Simulation summary

rhombohedral Sb (R-3m), at 0.5 GPa by PBE+SOC -> calculated band gap 0.0 eV [measured: Sb (amorphous) at ambient pressure: band gap = 0.1 eV]
Ag<sub>2</sub>S (Pn-3m, #224) by HSE06@PBE -> calculated band gap 2.7 eV [measured: Ag2S (P21/c): band gap = 1.1 eV (approximate value)]
zinc-blende AlP (F-43m, #216) by GGA-PBE -> calculated band gap 1.6 eV [measured: band gap = 2.45 eV (300 K, indirect absorption edge)]
w-BN (P6<sub>3</sub>mc, #186), -3.6% equibiaxial strain in (10-10), other strain components zero by HSE06@PBE -> calculated band gap 6.4 eV [measured: unstrained BN (hexagonal, P63/mmc): band gap = 5.97 eV (bulk)]
TiW<sub>3</sub> (Cmmm, #65) by GGA-PBEsol -> calculated band gap 0.0 eV
powellite (CaMoO<sub>4</sub>) by HSE06@PBE -> calculated band gap 5.2 eV [measured: band gap = 4.76 eV (single crystal, optical absorption edge)]
CaCu<sub>2</sub> (I4/mmm, #139) by PW91 -> calculated band gap 0.0 eV
2H-SnS2 (P-3m1) by HSEsol -> calculated band gap 2.0 eV [measured: band gap = 2.3 eV (hexagonal)]
zinc-blende SiC by HSE06@PBE -> calculated band gap 2.3 eV [measured: band gap = 2.3 eV (3C, indirect)]
C (R-3m, #166) by HSE -> calculated band gap 0.0 eV [measured: C (phase not stated): band gap = 5.48 eV (0 K, indirect)]
K<sub>2</sub>Te (Fm-3m, #225) by PBE0@PBE -> calculated band gap 3.7 eV
ordered In<sub>0.5</sub>Ga<sub>0.5</sub>N (R3m, #160), +1% strain along the [0001] axis, no transverse cell relaxation by HSE -> calculated band gap 1.2 eV [measured: In0.5Ga0.5N (alloy, wurtzite, P63mc): band gap = 1.75 eV (film, 295 K, optical absorption)]
K2NaInF6 (Fm-3m) by HSE -> calculated band gap 7.6 eV
CaCd<sub>2</sub>As<sub>2</sub> (P-3m1, #164) by GGA-PBEsol -> calculated band gap 0.3 eV
cubic CdSe (F-43m, #216) by HSEsol -> calculated band gap 1.4 eV [measured: band gap = 1.7 eV (sphalerite, 300 K, direct)]
rock-salt TaC, 10 GPa by r²SCAN -> calculated band gap 0.0 eV
zinc-blende AlAs (F-43m, #216), -1% uniaxial deformation along [111] by GW (G0W0 from PBE) -> calculated band gap 2.0 eV [measured: unstrained AlAs (zincblende, F-43m): band gap = 2.15 eV (300 K, indirect, excitonic gap, photoluminescence)]
hexagonal GaN, 9 GPa by HSE06@PBE -> calculated band gap 3.6 eV [measured: GaN (wurtzite, P63mc) at ambient pressure: band gap = 3.4 eV (optical)]
MgS (Fm-3m, #225), cell parameters taken from MgSe by HSE06@PBE -> calculated band gap 3.5 eV
cubic perovskite KTaO<sub>3</sub>, +1.2% biaxial strain parallel to (001) by GW (G0W0 from PBE) -> calculated band gap 3.3 eV [measured: unstrained KTaO3 (Pm-3m): band gap = 3.6 eV (powder, diffuse reflectance absorption spectroscopy)]
PbSi<sub>3</sub>O<sub>8</sub> (Immm, #71) by PBEsol0 -> calculated band gap 4.5 eV
B1 TiC by PBE+SOC -> calculated band gap 0.0 eV
ordered Al<sub>0.75</sub>Ga<sub>0.25</sub>As (P-43m, #215) by GGA-PBE -> calculated band gap 1.0 eV [measured: Al0.75Ga0.25As (alloy, F-43m): band gap = 2.0 eV (300 K, indirect, Schottky barrier photoresponse)]
ordered In<sub>0.5</sub>Al<sub>0.5</sub>P (P-4m2, #115), +1.6% strain along the [110] axis, no transverse cell relaxation by HSE -> calculated band gap 2.3 eV [measured: In0.5Al0.5P (alloy, F-43m): smallest direct gap = 2.61 eV (film, 6e+17 carriers per cm³, p-type cladding layer in laser structure, photoreflectance)]